| Crystal | Space group | Case | experiment | Theory | Calculated electronic band gap [eV] |
|---|---|---|---|---|---|
| CSiO<sub>4</sub> | C2 | - | - | PBEsol0 | 8.78 |
| Zr<sub>2</sub>N<sub>2</sub>S | P-3m1 | +2.4% biaxial strain in the (11-20) plane, other dimensions held | Zr2N2S (P63/mmc): optical gap 2.9 eV (film, nanostructure, 99 nm, ellipsometry) | PBEsol | 0.52 |